When FeAl2O4 (I4_1/amd) is calculated with r2SCAN+U, the frequency of the lowest-lying optic mode at the zone centre is 176 cm^-1.

When Hf4S (P2/c) is calculated with r2SCAN with the coupling to phonons, the linear specific heat coefficient at the r2SCAN level is 9.42 mJ/(mol K²).

When Na2SrCoO4 (I-42m) is calculated with r2SCAN+U, the heat of formation is -1.8 eV/atom.

When Bi2O2Te (I4/mmm) (gap: own, wavelength: 365, period: 100, width: 30, height: 150) is calculated with r2SCAN, with independent particles, the film refractive index at 365 nm is 3.51 and the optical constant k of the film at 365 nm is 2.34.

When LiAlO2 (Pnma) is calculated with HSE06, the theoretical energy gap is 8.3 eV.

When TbTa4Fe10Al5 (I4/mmm) is calculated with r²SCAN, the G is 88 GPa and the Young's modulus of elasticity is 214 GPa.

When SnS (P213) (temperature: 300) is calculated with Boltzmann equation in PET-MAD, on a structure that the potential relaxed and DFT didn't, the mean LTC at 300 K (phonon Boltzmann equation, machine-learned force field) is 2.65 W/mK, the largest eigenvalue of the κl tensor at 300 K (MLIP + BTE) is 2.65 W/mK, the smallest principal value of the MLIP-based BTE lattice thermal conductivity tensor at 300 K is 2.65 W/mK, the κL anisotropy (max/min) at 300 K from the phonon BTE with an ML potential is 1.00, the average isotopically pure lattice thermal conductivity at 300 K (BTE, machine-learning potential) is 2.68 W/mK and the MLIP-BTE average phonon linewidth normalized by frequency at 300 K is 2.09 %. In the lab, SnS (Pnma) shows a thermal conductivity of 2.42 W/(m K) (single crystal, 300 K, light flash and DSC).

We ran Boltzmann equation in r2SCAN, with Pd's mass set to 54.9 on PdGe2O6 (P42/mnm) (temperature: 300, grain: 20, mass of: Pd, mass: 54.9) and found that its average lattice thermal conductivity at 300 K (BTE, r2SCAN) with the atomic mass of one element changed is 33.53 W/mK, its maximum directional κL at 300 K from the r2SCAN phonon Boltzmann transport equation with one element's mass modified is 40.33 W/mK, its minimum over directions of the lattice thermal conductivity κl at 300 K from r2SCAN Boltzmann transport with mass substitution on one element is 30.13 W/mK, its lattice thermal conductivity anisotropy κ_max/κ_min at 300 K with one element's mass changed (BTE, r2SCAN) is 1.34, its mean phonon thermal conductivity of the isotopically pure crystal at 300 K from the Boltzmann transport equation in r2SCAN, with the mass of one element altered is 35.32 W/mK and its average phonon linewidth-to-frequency ratio at 300 K from the r2SCAN Boltzmann transport equation with the mass of one element modified is 0.72 %.

When Be3N2 (Pbcn) (temperature: 300) is calculated with Boltzmann equation in PET-MAD, on a structure that the potential relaxed and DFT didn't, the mean LTC at 300 K (phonon Boltzmann equation, machine-learned force field) is 11.07 W/mK, the largest eigenvalue of the κl tensor at 300 K (MLIP + BTE) is 13.46 W/mK, the smallest principal value of the MLIP-based BTE lattice thermal conductivity tensor at 300 K is 8.47 W/mK, the κL anisotropy (max/min) at 300 K from the phonon BTE with an ML potential is 1.59, the average isotopically pure lattice thermal conductivity at 300 K (BTE, machine-learning potential) is 11.07 W/mK and the MLIP-BTE average phonon linewidth normalized by frequency at 300 K is 2.47 %.

We ran r2SCAN+rVV10 on HgCd3Se4 (P6_3mc) and found that its G is 14 GPa and its Young's modulus of elasticity is 37 GPa.

We ran r²SCAN on a (0 1 2) slab of K2GeH2 (P-1) and found that its surface energy γ is 0.2 J m-2.

When a (1 1 0) slab of LiTl2CrF6 (Fm-3m) is calculated with r²SCAN, the surface energy γ is 0.3 J m-2.